DFT results

With r²SCAN+D3(BJ), we obtain for MgRh5 (space group R32) (at 6 GPa) a density of states within about 0.2 eV of the Fermi energy of 1.302 states/eV per atom. Calculations on SrO2 (space group Immm) (at 7.5 GPa) with DFT (r2SCAN) yield a volume per atom of 14 A^3/atom. In experiments on SrO2 (I4/mmm) at ambient pressure, the volume is 13.76 Å³/atom (diffraction). With DFT (r2SCAN), we obtain for bismuth monotelluride (BiTe) (space group Fm-3m) a density of states within about 0.2 eV of the Fermi energy of 0.779 states/eV per atom and a ⟨v_F⟩ of 12.13 10⁵ m/s. Calculations on Ca4BiSeSI (space group I-4m2) with HISS+SOC yield a speed of sound (shear waves, polycrystal) of 2.484 km s⁻¹ and a Debye temperature derived from elastic moduli of 264.7 K.